Calculated properties

Ca2ZnO3 [P-3m1] | HSE06 hybrid DFT | calculated E_gap 4.77 eV
ditungsten boride (W2B) [I4/mcm] | HSE06 hybrid DFT | calculated E_gap 0.00 eV; vs experimental value: band gap 0 eV (a metal, no gap)
Al4TeSeS2 [R3m] | GW (G0W0@r2SCAN) | calculated E_gap 1.67 eV
Ca-Cu-In compound Ca2CuIn [P4/mmm], using the Ca2AgIn cell parameters | rev-vdW-DF2 | calculated E_gap 0.00 eV
thallium copper sulfide TlCuS [P4/nmm] | TM (remark: doubtful: the gap is so narrow that the bands may be crossed or inverted) | calculated E_gap 0.14 eV
Hf-Pd-Cu compound Hf2PdCu [P4/mmm] | HSE06 hybrid DFT | calculated E_gap 0.00 eV
Mg6TeS5 [Cm] | PBEsol+D3 | calculated E_gap 2.20 eV
Ta-Zn-Al compound TaZnAl2 [I-4m2] | r2SCAN+rVV10 | calculated E_gap 0.00 eV
Hf-Ta-Nb-Au compound HfTaNbAu [F-43m] | HSEsol+SOC | calculated E_gap 0.00 eV
Ti-Mn-Pd compound Ti3Mn2Pd [P4/mmm], using the Hf3Mn2Pd cell parameters | DFT (PBEsol) | calculated E_gap 0.00 eV
barium vanadium nickel phosphide BaVNiP2 [I-4m2], (110) biaxial strain, ε = -0.8% | PBEsol+DMFT | calculated E_gap 0.00 eV
bismuth tellurobromide (BiTeBr) [P2_1/m] | evGW0@r2SCAN | calculated E_gap 2.13 eV; vs experimental value: BiTeBr (P3m1): band gap 0.47 eV (295 K, indirect, absorption edge)